{"formula": "RbMnTe2", "sg": "I-4m2", "xc": "PBEsol+DMFT", "calculated band gap [eV]": 0.00}
{"formula": "NiVSb2", "sg": "P63/mmc, #194", "xc": "BEEF-vdW", "formation energy [eV per atom]": -0.03}
{"formula": "rock-salt hafnium carbide", "measured": "bulk modulus = 242 GPa (room-temperature experiment of Brown et al. 1966)", "xc": "DFT-PBEsol", "bulk modulus [GPa]": 254}
{"formula": "Co5Ni", "sg": "Cmmm, #65", "xc": "DFT (r2SCAN)", "density of states within about 0.2 eV of the Fermi level [states/eV per atom]": 0.836, "spin polarisation near the Fermi level [%]": -68.72, "largest spin moment on one atom [μB]": 1.976}
{"formula": "Sr10N4SeS3", "sg": "P1, #1", "xc": "DFT-PBEsol", "hole mass (harmonic mean over directions) [m_e]": 1.919}
{"formula": "CoAg2Sn4", "sg": "C2/m, #12", "case": "fixed PdAg2Sn4 cell", "xc": "DFT-PBEsol", "density of states within about 0.2 eV of the Fermi level [states/eV per atom]": 0.401, "shear modulus (Hill average) [GPa]": 32.05, "Young's modulus (Hill average) [GPa]": 81.83, "Poisson's ratio (Hill average)": 0.277, "longitudinal speed of sound in a polycrystal [km/s]": 3.566, "transverse speed of sound in a polycrystal [km/s]": 1.981}
{"formula": "TaNbNi", "sg": "P4/nmm, #129", "xc": "DFT (r2SCAN)", "formation energy [eV per atom]": -0.13}
{"formula": "LiAgGeN2", "sg": "P-4m2, #115", "xc": "SevenNet-l3i5 (machine-learned potential)", "remark": "without LO-TO splitting", "highest zone-center phonon [cm⁻¹]": 697}
{"formula": "C14H12O8S4", "sg": "P-1, #2", "case": "uniaxial strain ε = +3.6% along [100]", "xc": "rVV10", "remark": "doubtful: the cell isn't fully relaxed", "calculated band gap [eV]": 0.79}
{"formula": "EuCd2", "sg": "Imma, #74", "xc": "DFT-PBEsol", "formation energy [eV per atom]": -0.37}
{"formula": "V5Mo2", "sg": "I4/mmm, #139", "xc": "DFT-PBEsol", "lowest optical phonon at the zone centre (negative if imaginary) [cm⁻¹]": 65.55}
{"formula": "YLuN2", "sg": "P-3m1, #164", "case": "ε_biax = +1.2% in the (0001) plane", "xc": "hybrid DFT (HSE06)", "calculated band gap [eV]": 0.99}
{"formula": "Li2Ba2PBi", "sg": "P-6m2, #187", "xc": "PET-OMat-S (machine-learned potential)", "shear modulus (Hill average) [GPa]": 22.31, "Young's modulus (Hill average) [GPa]": 53.98, "elastic constant C11 [GPa]": 63.67, "elastic constant C12 [GPa]": 18.02, "elastic constant C13 [GPa]": 17.54, "elastic constant C33 [GPa]": 47.74}
{"formula": "Ir5Cu2Ni", "sg": "R-3m, #166", "xc": "DFT (r2SCAN)", "remark": "doubtful: it includes the strain energy of another functional's geometry", "formation energy [eV per atom]": 0.30}
{"formula": "manganese aluminum (MnAl)", "sg": "Pm-3m, #221", "case": "+1.5% strain along [111], no Poisson relaxation", "xc": "DFT (LDA)", "magnetic moment [μB per atom]": 0.89}
{"formula": "Ruddlesden-Popper strontium orthotitanate", "measured": "volume = 13.58 Å³/atom (diffraction)", "xc": "SevenNet-0 (machine-learned potential)", "volume [Å³ per atom]": 14.0}